Calculated properties

Compound  Space group  Case  experiment  Method  Remark  Result
reidite (ZrSiO4)  -  H_{O}, 1 out of 16  undoped ZrSiO4 (body-centred tetragonal, I41/amd): band gap 6.5 eV (approximate experimental value)  r2SCANh  -  computed largest gap near EF 3.784 eV; computed HOMO-LUMO energy gap ΔEHL 1.334 eV; total spin moment ms of the cell 1 μB; maximum atom-resolved spin moment 0.280 μB
ordered CdS0.75Se0.25  Pm, #6  neutral V_{Cd} (site 2 of 4), periodic cell with 32 atoms  -  hybrid DFT (HSE06)  -  computed largest gap near EF 2.056 eV; computed HOMO-LUMO energy gap ΔEHL 0.000 eV
GaLaOSe2  Pca2_1, #29  neutral V_{O}, periodic cell with 40 atoms  -  DD-RSH-CAM+SOC  doubtful  computed largest gap near EF 1.013 eV
CuBC4N4  P-43m  Rh substituting for Cu, 1 in 4  -  RS-DDH  -  computed largest gap near EF 5.240 eV; computed HOMO-LUMO energy gap ΔEHL 5.240 eV
Al2In5PAs6  I-4m2, #119  -  -  EV93  -  computed largest gap near EF 0.872 eV; computed HOMO-LUMO energy gap ΔEHL 0.872 eV
Al4Ga2AsSb5  Pmm2, #25  Ge_{Ga}, 1 out of 8  -  HISS  -  computed largest gap near EF 0.845 eV; total spin moment ms of the cell 1 μB; maximum atom-resolved spin moment 0.096 μB
In2ZnS2Se2  P1, #1  P_{Se} (site 2 of 2), 1 out of 10  -  hybrid DFT (HSE06)  -  computed largest gap near EF 1.611 eV; computed HOMO-LUMO energy gap ΔEHL 1.611 eV; total spin moment ms of the cell 1 μB; maximum atom-resolved spin moment 0.500 μB
ZnCd5STe5  Pmm2, #25  -  -  hybrid DFT (HSE06)  -  computed largest gap near EF 1.484 eV; computed HOMO-LUMO energy gap ΔEHL 1.484 eV
delafossite InAgO2  -  Se_{In}, 1 out of 7  InAgO2 (R-3m): optical gap 2.1 eV (from a Tauc plot, at an unstated temperature, by diffuse reflectance, on a powder)  hybrid DFT (HSE06)  -  computed largest gap near EF 1.802 eV; computed HOMO-LUMO energy gap ΔEHL 0.000 eV
hexagonal perovskite Ta4Ba5O15  -  -  optical gap 3.97 eV (hexagonal layered perovskite, powder, 298 K, UV-vis diffuse reflectance)  hybrid DFT (HSE06)  -  computed largest gap near EF 4.587 eV; computed HOMO-LUMO energy gap ΔEHL 4.587 eV
Ge7S3Se4  Cm, #8  neutral Se_{S} (site 1 of 3), periodic cell with 42 atoms  -  HISS  -  computed largest gap near EF 0.542 eV; computed HOMO-LUMO energy gap ΔEHL 0.542 eV
ZnAt2  I-42d, #122  neutral At_{Zn}, periodic cell with 30 atoms  -  revPBE0  doubtful  computed largest gap near EF 2.008 eV
La3NTe3  C2/m, #12  -  -  PBEsol+D3(BJ)  -  computed largest gap near EF 1.093 eV; computed HOMO-LUMO energy gap ΔEHL 1.093 eV
W2CuYO8  P2/c, #13  Ni_{Cu}, 1 out of 4  -  r2SCAN+rVV10  -  computed largest gap near EF 0.869 eV; computed HOMO-LUMO energy gap ΔEHL 0.034 eV
ordered In0.5Ga0.5As0.75Sb0.25  Pmm2, #25  neutral V_{Ga} (next to 4 As), periodic cell with 32 atoms  -  hybrid DFT (HSE06)  -  computed largest gap near EF 0.495 eV; computed HOMO-LUMO energy gap ΔEHL 0.000 eV
Cs2PdH2  I4/mmm  Sr substituting for Cs, 1 in 10  -  DFT (r2SCAN)  -  computed largest gap near EF 1.518 eV; computed HOMO-LUMO energy gap ΔEHL 0.000 eV